crystal & symmetry & system & theory & result & experiment \\
\hline
SnC₂ & Pa3̄ & - & r2SCAN meta-GGA & density ρ 6.00 g cm⁻³; cohesive energy (E_coh) 5.10 eV per atom; DOS at EF 0.243 per eV per atom & - \\
CuNb₃O₈ & P1̄ & - & DFT (PBEsol) & mean atomic volume 14 Å³ per atom & CuNb3O8 (P21/c): volume 11.67 Å³/atom (diffraction) \\
Zr6PbTe & Pm-3 & - & r²SCAN+rVV10 & net spin moment 0.0 μ_B/atom & - \\
ordered Bi₂Zr₀.₇₅Ti₁.₂₅O₇ & P1 & - & r²SCANh & high-frequency dielectric constant ε∞ 5.41; frequency of the lowest Γ-point optical mode 32 cm⁻¹; max. Gamma-point phonon frequency (incl. LO/TO splitting) 810 cm⁻¹ & - \\
LiPdAg₆ & Fm3̄m & spin-orbit: if heavy & r2SCAN meta-GGA & phonon-limited resistivity at room temperature along the most conductive direction (r2SCAN, with any spin-orbit correction) 3.75 μΩ cm; ρ_max/ρ_min over directions (r2SCAN, SOC-corrected where applicable) 1.00; ρph(77 K) from Ziman's formula (r2SCAN, with any SOC correction) 0.68 μΩ cm; temperature coefficient of the phonon-limited resistivity at room temperature (r2SCAN, with any spin-orbit correction) 0.355 % per K; Drude momentum relaxation time of electrons at room temperature in r2SCAN, with any spin-orbit coupling correction included 34.5 fs; r²SCAN intraband plasma frequency with spin-orbit coupling correction, if any 6.15 eV & - \\
TaO2Br & Cmcm & - & r2SCAN meta-GGA & density ρ 6.18 g cm⁻³; energy above the convex hull of competing phases 22 meV per atom; cohesive energy (E_coh) 6.23 eV per atom & - \\
ordered CsSn₂.₅Si₁.₅B₈N₈F₁₂ & P1 & - & HSE06 hybrid DFT & formation enthalpy -2.1 eV per atom & - \\
ZrBe2 & P6/mmm & compare: mixture & DFT-LDA & volume in the local-density approximation 12.99 Å³ per atom; E_f (LDA) -0.131 eV per atom & - \\
GaSbO4 & Cmmm & temperature: 300 & Boltzmann equation in r²SCAN & average κL at room temperature (BTE, r2SCAN) 33.10 W/(m K); lattice contribution to the thermal conductivity along the least conducting axis at room temperature, calculated by solving the BTE with the r²SCAN functional 18.87 W/(m K); ratio of largest to smallest principal lattice thermal conductivity at room temperature from the phonon Boltzmann equation at the r²SCAN level 2.36; mean phonon Γ/ω at room temperature (r2SCAN BTE) 0.92 %; off-diagonal share of the lattice thermal conductivity at room temperature from r2SCAN Boltzmann transport 0.72 % & - \\
Ti2Ta2C3O & R-3m & - & r2SCAN meta-GGA & formation enthalpy -1.3 eV per atom & - \\
ScZrN₂ & P6₃/mmc & - & r2SCAN meta-GGA & density ρ 5.82 g cm⁻³; energy above the convex hull of competing phases 67 meV per atom; cohesive energy (E_coh) 6.86 eV per atom; DOS at EF 0.22 per eV per atom & - \\
copper(I) arsenide (Cu₃As) & Pmmn & (001)-oriented surface & r2SCAN meta-GGA & specific surface energy 0.6 J/m^2 & - \\